Calculated properties

Q: What does r²SCAN give for a neutral magnesium monovacancy (next to 8 Au and 6 Mg) in Mg₅Au₆Ga (C2/m) (24-atom supercell, elemental reference states) (remark: doubtful)?
A: The energy of formation is 1.59 eV.

Task: estimate the GGA-PBEsol result for Ca₃LaZn₈ (P3).
Answer: DOS near E_F (about ±0.4 eV) 0.507 states/eV per atom

Q: What does GGA-PBEsol give for a neutral nitrogen monovacancy (next to 6 Zr) in HfZrCN (P3m1) (supercell of 32 atoms)?
A: The DOS near E_F (about ±0.4 eV) is 0.264 states/eV per atom.

Task: estimate the HLE16 result for perovskite YGaO₃.
Answer: computed band gap 4.60 eV

Q: What does HSE give for a neutral sulfur monovacancy (site 1 of 8) in ordered Hg₀.₁₂₅Zn₀.₈₇₅S (Cm) (32-atom supercell, elemental reference states) (remark: doubtful: it includes the strain energy of another functional's geometry)?
A: The energy of formation is 3.96 eV.

Task: estimate the MACE-MPA-0 (machine-learned potential) result for BaSb2 (I41/amd).
Answer: average volume per atom 33.6 Å3/atom
In experiments on BaSb2 (P21/m), the volume is 34.73 Å³/atom (293 K, diffraction).

Task: estimate the GGA-PBEsol result for the (101) surface of La5Ag4Cu (P4/mmm) (7.2 Å film).
Answer: DOS near E_F (about ±0.2 eV) 1.306 states/eV per atom

Q: What does BEEF-vdW give for phosphorus at the carbon position in UB₂C (R3̄m) (1 of 6 replaced) (remark: doubtful: it includes the strain energy of another functional's geometry)?
A: The substitution energy E_sub is 1.82 eV.